HSE06 predicts that tellurobismuthite (dibismuth tritelluride) has a calculated maximum bandgap in the neighbourhood of the Fermi energy of 0.967 eV and a calculated energy gap between occupied and unoccupied states of 0.967 eV. In the lab, Bi2Te3 (R-3m) shows a band gap of 0.15 eV (300 K).

HSE06 predicts that wolframite-type nickel(II) molybdate (remark: not the ground state) has a calculated maximum bandgap in the neighbourhood of the Fermi energy of 3.106 eV, a calculated energy gap between occupied and unoccupied states of 3.106 eV and a maximum local spin moment of 1.746 μB. When it is measured, the band gap is 1.7 eV (polycrystal, 295 K, optical reflectance edge). When NiMoO4 (C2/m) is measured, the ordered moment is 1.62 μB (for Ni, 1.5 K, neutron powder diffraction).

N12 predicts that a neutral Ga vacancy (site 2 of 2) in CuGa5Te8 (P-42m) (28-atom cell) has a calculated maximum bandgap in the neighbourhood of the Fermi energy of 0.336 eV and a calculated energy gap between occupied and unoccupied states of 0.000 eV.

r²SCAN+rVV10 predicts that a Zn substitutional on Si in reidite (zirconium(IV) silicate) (1 of 8 replaced) has a calculated maximum bandgap in the neighbourhood of the Fermi energy of 4.309 eV and a calculated energy gap between occupied and unoccupied states of 0.000 eV. As measured, undoped ZrSiO4 (phase not stated) has a band gap of 6.5 eV.

rMS-RPBEl gives a neutral S-on-Cd antisite (next to 1 S and 3 Se) in Cd5ZnS2Se4 (P31m) (36-atom cell) a calculated maximum bandgap in the neighbourhood of the Fermi energy of 0.589 eV and a calculated energy gap between occupied and unoccupied states of 0.589 eV.

DSH gives a Br substitutional on O (next to 3 V) in monoclinic CaV2O5 (P21/m, #11) (1 of 20 replaced) a calculated maximum bandgap in the neighbourhood of the Fermi energy of 3.054 eV, a calculated energy gap between occupied and unoccupied states of 3.054 eV, a net magnetic moment of the simulation cell (spin only) of 1 μB and a maximum local spin moment of 1.509 μB.

HSE06 predicts that a neutral As antisite on the P site (site 6 of 6) in rhombohedral GaAl6P6As (R3m, #160) (42-atom host supercell) has a calculated maximum bandgap in the neighbourhood of the Fermi energy of 2.042 eV and a calculated energy gap between occupied and unoccupied states of 2.042 eV.

r2SCAN gives a neutral O vacancy (3-fold site) in trigonal BaMnS2O8 (P321, #150) (36-atom host supercell) (remark: doubtful: the cells may differ in a second way, such as a distortion that only some of them made, so their differences needn't come from the stated change) a calculated maximum bandgap in the neighbourhood of the Fermi energy of 3.689 eV and a calculated energy gap between occupied and unoccupied states of 3.689 eV.